Calculated properties

DFT-r2SCAN run on NbIr (P4/mmm), +2% uniaxial strain along [001] finished: cell volume per atom = 16.0 Å3/atom [experiment: unstrained NbIr (P4/mmm): volume = 15.66 Å³/atom (diffraction)]
SCAN+rVV10 run on Al2 B1 In2 P5 (Cm) (remark: doubtful: it includes the strain energy of another functional's geometry) finished: formation enthalpy = -0.36 eV/atom
DFT-HSE06 run on Ca₄Nb₂O₉ (calcium niobium oxide) (P6₃/m) finished: formation enthalpy = -3.10 eV/atom
PET-OMat-S (machine-learned potential) run on intermetallic CoRh (P-3m1) finished: cell volume per atom = 12.7 Å3/atom
DFT-HSE06 run on InN (indium nitride) (P4₂/mnm), -1.5% biaxial strain in the (001) plane finished: theoretical band-gap energy = 0.88 eV [experiment: unstrained InN (P63mc): band gap = 0.7 eV (300 K, direct)]
DFT-HSE06 run on Ag1 Au1 Ba4 N2 Rh2 (P4/mmm), P4/mmm order with 0% unlike pairs finished: theoretical band-gap energy = 0.00 eV
DFT-r2SCAN run on intermetallic TiPt₂Al₄ (R-3m) finished: formation enthalpy = -0.95 eV/atom
DFT-PBEsol run on CdMoN₂ (cadmium molybdenum nitride) (P6₃mc) finished: reflectance R at λ = 589 nm = 38.91 %, refractive index at a wavelength of 589 nm = 3.603, k at 589 nm = 1.551, refractive index at a wavelength of 193 nm = 1.958, k at 193 nm = 2.437
DFT-HSE06 run on Ge4 S1 Se2 Te1 (P2/m) (remark: doubtful: it includes the strain energy of another functional's geometry) finished: formation enthalpy = -0.07 eV/atom
r2SCAN+rVV10 run on Ta4CdC2As (P-6m2) (remark: doubtful: it includes the strain energy of another functional's geometry) finished: formation enthalpy = -0.53 eV/atom
DFT-HSE06 run on BaSr₃La₂O₆ (barium strontium lanthanum oxide) (C2) finished: theoretical band-gap energy = 0.00 eV
DFT-PBEsol run on Ba₂CdAs₂ (barium cadmium arsenide) (Ibam), +1.5% shear strain between [001] and [010] finished: theoretical band-gap energy = 0.57 eV
r2SCAN+D3(BJ) run on ε-TeI₄, +2.4% biaxial strain in the (001) plane finished: direction-averaged hole mass mh (harmonic mean) = 1.219 mₑ, elastic strain energy = 2.479 meV/atom, average of the two in-plane principal stresses (tension taken as positive) = 0.362 GPa
MVS run on spinel NiIn₂O₄, no spin finished: D(E) averaged from about 0.4 eV below to about 0.4 eV above EF = 1.185 states/eV per atom
MACE-MPA-0+D3(BJ) (machine-learned potential) run on intermetallic Ti₃Al (P6₃/mmc), +1% biaxial strain in the (11-20) plane finished: elastic strain energy = 1.995 meV/atom, average of the two in-plane principal stresses (tension taken as positive) = 2.064 GPa
RPA@r2SCAN run on PbHfS₃ (lead hafnium sulfide) (R3m) finished: formation enthalpy = -1.25 eV/atom
DFT (LDA) run on C₁₀H₆Se₂ (P-1), at 1 GPa finished: direction-averaged hole mass mh (harmonic mean) = 1.890 mₑ
DFT-PBEsol run on intermetallic ScAgNiGa (P6₃mc) finished: formation enthalpy = -0.44 eV/atom
PBEsol+DMFT run on intermetallic Zr₂CrAg (P4/mmm) finished: largest long-lived d-shell local moment in the paramagnetic state = 0.548 μ_B, max. d-shell μ_inst = 2.005 μ_B, quasiparticle mass renormalization = 1.243
DFT-PBEsol run on intermetallic Ti₄CoAu (P4/mmm) finished: formation enthalpy = -0.34 eV/atom
BEEF-vdW run on Se2 Si1 (P-3m1) (remark: doubtful: it relaxed to a cell whose proportions differ from the given one's by over 8%) finished: formation enthalpy = -0.28 eV/atom [experiment: Se2 Si1 (Ibam): formation enthalpy = -180 kJ/mol (298 K, thermochemical tables)]
rVV10 run on AlN (aluminum nitride) (Fm-3m), +0.75% uniaxial strain along [001] finished: cell volume per atom = 8.6 Å3/atom [experiment: unstrained AlN (P63mc): volume = 10.43 Å³/atom (diffraction)]
DFT-r2SCAN run on Sr₂Zr₃O₈ (strontium zirconium oxide) (C2/m) finished: theoretical min. direct gap = 4.612 eV
DFT-HSE06 run on I2 O1 Pb3 Se1 (Cm) finished: theoretical band-gap energy = 2.12 eV